1. HgSr2AsSb [Cmc2_1], +0.5% biaxial strain parallel to (001): r²SCAN atomic volume 32 A^3/atom
2. Sr2RuAlSe6 [Fm-3m]: GGA-PBEsol magnetic moment 0.2 Bohr magnetons per atom
3. In8P3Sb5 [Cm], ordered Cm structure with 46% unlike-atom pairs: MS-B86bl (remark: doubtful: it includes the strain energy of another functional's geometry) enthalpy of formation -0.1 eV per atom
4. C6H4Br2O2Se [Pc], P = 1.5 GPa: CHGNet 0.3.0+D3(BJ) (machine-learned potential) atomic volume 12 A^3/atom; vs expt.: C6H4Br2O2Se (Pc) at ambient pressure: volume 13.96 Å³/atom (120 K, diffraction)